Calculated properties

| compound | space group | system | observed | functional | remark | theoretical E_gap [eV] |
|---|---|---|---|---|---|---|
| Mo1 S4 W1 | - | two-dimensional (2D) nanosheet, in-plane uniaxial ε = +1.5%, ⊥ shortest lattice translation | - | HSEsol | - | 2.2 |
| Na2CO3 | C2/m | - | - | DFT-PBE | - | 3.9 |
| HfSSe | P-3m1 | at 8 GPa | - | B3PW91 | doubtful: the step to a band edge, which was taken from another method's bands, may not hold here | 0.8 |
| alpha-nickel monosulfide | - | lattice parameters set to NiAs values | unstrained NiS (hexagonal NiAs-type, low-temperature phase, P63/mmc): band gap = 0.15 eV (single crystal, optical reflectivity) | revPBE | - | 0.0 |
| Cd1 S1 Se1 Zn1 | R3m, #160 | - | Cd0.5Zn0.5S0.5Se0.5 (wurtzite, P63mc): band gap = 2.45 eV (film, 300 K, optical transmission) | DFT (LDA) | - | 1.3 |
| Cd4S3Se | P3m1 | -1% biaxial strain in the (0001) plane | - | B3LYP | - | 1.9 |
| Ba2 O6 Sn1 Ti1 | Pmm2, #25 | at p = 12 GPa | - | DFT-HSE06 | - | 3.7 |
| S1 Se1 Sn1 | C2/m, #12 | -1% uniaxial deformation along [010] | S1 Se1 Sn1 (alloy, P-3m1): band gap = 1.59 eV (nanostructure, diffuse reflectance) | PBE+D3(BJ) | - | 0.7 |